First-principles data

Calculations on InGaAlP3 (P3m1) (-1% (10-10) biaxial strain) with DFT (PBE) yield a total energy per atom referenced to zero strain of 1.939 meV/atom and a ⟨σ∥⟩ (tension positive) of -1.490 GPa.
With PW91, we obtain for YAlGa2N4 (Pm) an average volume per atom of 13 Å^3/atom.
With rev-vdW-DF2, we obtain for W2SSeTe2 (P3m1) (at 2 GPa) a reciprocal of the direction-averaged inverse hole effective mass of 0.895 m_0.
Calculations on tetragonal PbTiO3 (P4mm) (+2.4% [110] uniaxial strain) with DFT (PBEsol) (remark: doubtful) yield a c lattice constant of 4.070 angstrom and an average transverse strain of -1.353 %. Experimentally, unstrained PbTiO3 (tetragonal perovskite, P4mm) has a = 3.904, c = 4.152 Å (300 K).
Calculations on Ga (Cmce) with DFT (PBE) (remark: without LO-TO splitting) yield a top zone-centre optical mode of 222 1/cm. Experimentally, it has a highest zone-centre phonon of 246 cm⁻¹ (Raman scattering).
Calculations on Hf2Ta3Nb2C7 (I4mm) (+1% (001) biaxial strain) with MACE-MPA-0 (machine-learned potential) yield an average volume per atom of 12 Å^3/atom.
With DFT (PBEsol), we obtain for Zn5S4Se (R3m) (-1% uniaxial strain along [0001]) a total energy per atom referenced to zero strain of 0.799 meV/atom and an axial stress under uniaxial loading (tensile positive) of -1.165 GPa.
Calculations on In2GaSe2S (Cm) (+2.4% (100) biaxial strain) with PBE+D3(BJ) yield a longest In bond length in the first coordination shell of 2.775 angstrom and a perpendicular strain ε⊥ along the (100) normal of -1.503 %.
With GW (G₀W₀@PBE), we obtain for InGaN2 (P3m1) a theoretical bandgap energy of 1.1 eV. Measurements on In0.5Ga0.5N (alloy, wurtzite, P63mc) find a band gap of 1.75 eV (film, 295 K, optical absorption).
With DFT (PBEsol), we obtain for Sn2ScTaO6 (Fm-3m) (external pressure of 5 GPa) an electron effective mass of 0.24 m_0.
Calculations on antiperovskite La3AlN (Pm-3m) (external pressure of 1 GPa) with r2SCAN meta-GGA yield an average volume per atom of 26 Å^3/atom.
Calculations on cubic SrVO3 (FM ordering) with PW91 (remark: doubtful) yield a maximum local spin moment of 0.283 μB.
With DFT (PBE), we obtain for fluorite MgF2 (Fm-3m) a lowest ω_opt(Γ) (< 0 if imaginary) of 235.3 1/cm.
Calculations on WMo2 (Fmmm) (+1.5% (001) biaxial strain) with EAM (force field) yield an average volume per atom of 16 Å^3/atom.
Calculations on γ-MoC (P-6m2) (-0.5% uniaxial strain along [0001]) with DFT-LDA yield an average volume per atom of 10 Å^3/atom.
Calculations on Bi2Sb2S3Se3 (R3m) with revPBE+D3 yield an electron effective mass of 0.20 m_0.